DFT results

compound, space group, system, method, remark, result, measured
magnesium metasilicate post-perovskite, -, uniaxial [010] strain of -1%, WC, -, volume 8 Å³/atom, unstrained MgSiO3 (Pbca): volume 10.42 Å³/atom (diffraction)
trigonal HfOTi, P3m1, in the unit cell of HfZrO, MACE-MPA-0 (machine-learned potential), without LO-TO splitting, highest zone-center phonon frequency 247 cm-1, -
monoclinic Mg4PbSe3Te2, Cm, -, PBEsol, -, formation energy -0.9 eV/atom, -
cubic Ge3Sb4, Fd-3m, -, PET-OMat-S (machine-learned potential), -, lowest optical phonon at the zone centre (negative if imaginary) -44.67 cm⁻¹, -